Calculated properties

In5AlAs6 (C2), Zn substituting for Al, 1 in 4 / PET-OMAD-S+D3(BJ) (machine-learned potential) / substitution energy E_sub 0.75 eV
tricobalt boride (Co3B) (I-42m, tetragonal) / r2SCAN / mean atomic volume 9.2 Å³/atom; vs experiment: Co3B (Pnma): volume = 9.54 Å³/atom (diffraction)
yttrium scandium nitride YSc2N3 (Pmmn, orthorhombic), (100) surface plane, thickness t = 6.5 Å / PBEsol / electron affinity 2.29 eV
La6RuPt2Pd intermetallic (R3, rhombohedral), neutral H in an interstitial position, 30 atoms/cell / HISS / electronic density of states near the Fermi level (within about 0.4 eV) 0.625 states/eV per atom
indium tin bromide InSnBr3 (R-3, rhombohedral) / PBEsol (remark: doubtful) / ⟨ε∞⟩ 5.436 / mean long-wavelength refractive index 2.332
Pb7Se4Te3 (Cm, monoclinic) / PBEsol / length of lattice vector a 7.644 angstrom / b 4.418 angstrom / unit-cell edge length c 25.38 angstrom
MnWO4 (Cmcm), neutral Mn interstitial, 36-atom cell, from the pure elements / r2SCAN (remark: not the ground state; doubtful: two programs disagree under PBEsol) / defect formation enthalpy ΔHf 1.89 eV
tetragonal palladium(II) oxide (P4_2/mmc, tetragonal) / vdW-DF2 / theoretical gap between the highest occupied and lowest unoccupied levels 0.000 eV
silver gold gallium selenide AgAuGa2Se4 (I-4, tetragonal), Sn-for-Ga substitution (site 2 of 2), doped with 12.5% tin / HSE06 / theoretical max. energy gap near EF 0.342 eV / theoretical gap between the highest occupied and lowest unoccupied levels 0.000 eV
(110) In3CuAu2Y2Ca surface (Amm2, orthorhombic), thickness t = 7.1 Å / r2SCAN+SOC (remark: doubtful: it includes the strain energy of another functional's geometry) / specific surface energy 1.17 J m-2
Ti4RuFe3 intermetallic (P4/mmm, tetragonal), (110) surface plane, thickness t = 4.2 Å / r2SCAN+rVV10 / specific surface energy 3.02 J m-2
Sr8Pd5Au intermetallic (I-4, tetragonal), Ba-for-Sr substitution (next to 1 Au and 2 Pd), sublattice concentration 1/16 / r2SCAN / electronic density of states near the Fermi level (within about 0.4 eV) 0.467 states/eV per atom
lanthanum zinc vanadium oxide La2ZnVO6 (R-3, rhombohedral), (11-20) surface plane, thickness t = 11.1 Å / r2SCAN+D3(BJ) (remark: doubtful: the result may have an error that comes from the set-up or the analysis) / maximum site-projected spin moment 0.814 μ_B
Ga3Cu3Se2Te4 (Cc, monoclinic), neutral Te monovacancy (site 4 of 4), 24-site supercell, all Δμ = 0 relative to the elemental phases / SevenNet-l3i5 (machine-learned potential) / defect formation enthalpy ΔHf 1.96 eV
MgLaAg2 (P63/mmc), Au substituting for Ag, 1 in 16 / r2SCAN+rVV10 / electronic density of states near the Fermi level (within about 0.4 eV) 0.690 states/eV per atom
NiZnAl4 intermetallic (Fddd, orthorhombic), Fe-for-Al substitution, sublattice concentration 1/16 / HSE06 / substitution energy E_sub 1.15 eV
yttrium platinum telluride Y2PtTe (R-3m, rhombohedral), (11-20) surface plane, thickness t = 8.2 Å / HSE06 / work function φ 3.41 eV
indium aluminum arsenide In2Al5As7 (R3m, rhombohedral), Pb-for-In substitution (site 1 of 2), sublattice concentration 1/6 / r2SCAN (remark: doubtful) / total spin moment per cell 0.250 μ_B / maximum site-projected spin moment 0.043 μ_B
HgZnC4N4S4 (P1), neutral C-on-N antisite, 28-atom cell / HISS (remark: doubtful) / theoretical max. energy gap near EF 2.110 eV
barium tellurate (BaTeO4) (P2_1/c, monoclinic), (001) surface plane, thickness t = 20.3 Å / HSE06 / specific surface energy 0.49 J m-2
hafnium zirconium silicide HfZrSi2 (P4/mmm, tetragonal) / r2SCAN / mean atomic volume 19.4 Å³/atom
Ta2Pd3 intermetallic (I4/mmm, tetragonal), W-for-Ta substitution, sublattice concentration 1/10 / r2SCAN+SOC (remark: doubtful: it includes the strain energy of another functional's geometry) / substitution energy E_sub 0.73 eV
magnesium cadmium zinc oxide MgCdZn3O5 (Cm, monoclinic), neutral Zn monovacancy (site 2 of 3), 30 atoms/cell / PBEsol / total spin moment per cell 1.962 μ_B / maximum site-projected spin moment 0.222 μ_B
Ta2WMo5 intermetallic (Fmmm, orthorhombic) / EAM (force field) / mean atomic volume 16.2 Å³/atom
beta-molybdenum diboride, Pd-for-Mo substitution, doped with 12.5% palladium / HISS / electronic density of states near the Fermi level (within about 0.4 eV) 0.257 states/eV per atom
ScCu5Sn2 intermetallic (P4/mmm, tetragonal), Nb-for-Sc substitution, sublattice concentration 1/4 / r2SCAN / length of lattice vector a 4.226 angstrom / unit-cell edge length c 6.797 angstrom / ⟨dNN⟩ (dopant site, 14-fold coordination) 2.927 angstrom / relative change in volume per atom -0.921 %
vacancy-ordered double perovskite K2TiCl6 (Fm-3m) / HSE06 / mean atomic volume 27.5 Å³/atom; vs experiment: volume = 26.08 Å³/atom (diffraction)
TiCrCN (P4mm, tetragonal) / PBEsol / theoretical bandgap energy 0.00 eV
Hf4InGa intermetallic (P4/mcc, tetragonal), neutral Hf on the Ga site, 24-site supercell, all Δμ = 0 relative to the elemental phases / PBEsol / defect formation enthalpy ΔHf 2.05 eV
rhodium nickel germanide Rh4Ni3Ge (I4/mmm, tetragonal) / r2SCAN / electronic density of states near the Fermi level (within about 0.2 eV) 1.047 states/eV per atom / spin polarization P close to the Fermi level -39.65 % / maximum site-projected spin moment 1.014 μ_B
hafnium cobalt germanide Hf4Co7Ge6 (Im-3m, cubic), Ti-for-Hf substitution, sublattice concentration 1/8 / vdW-DF-cx (remark: doubtful: it includes the strain energy of another functional's geometry) / substitution energy E_sub 0.40 eV
scandium tin oxide Sc3SnO (P4/mbm, tetragonal), (100) surface plane, thickness t = 12.3 Å / r2SCAN+rVV10 / work function φ 2.79 eV